Computed values

crystal & symmetry & system & theory & calculated bandgap [eV] & lab value \\
\hline
Ga4AlInN6 & Cmmm & +0.8% uniaxial strain along [001] & HISS & 2.09 & - \\
CdTiO3 & Pnma & - & r²SCAN & 2.62 & band gap = 2.8 eV (powder, diffuse reflectance) \\
LaAlP2O6 & R-3m & - & PBEsol & 2.85 & - \\
ZrW2Se4Te2 & P3m1 & - & HSE06 & 0.00 & - \\
Li5PS4Cl2 & Amm2 & -4.5% uniaxial strain along [010], other dimensions held & HSE06@PBE & 3.62 & - \\
TiRu2Ni3Al4 & P4mm & - & AM05 & 0.00 & - \\
CoRu3Ni3 & Imm2 & - & HSE06 & 0.00 & - \\
ordered Cd0.75Hg0.25Te & Fmm2 & +0.75% uniaxial strain along [110] & HSE06 & 1.06 & Cd0.75Hg0.25Te (alloy, F-43m): optical gap = 1.15 eV (film, electrodeposited as x = 0.72, annealed at 300 C with Hg loss, optical absorption) \\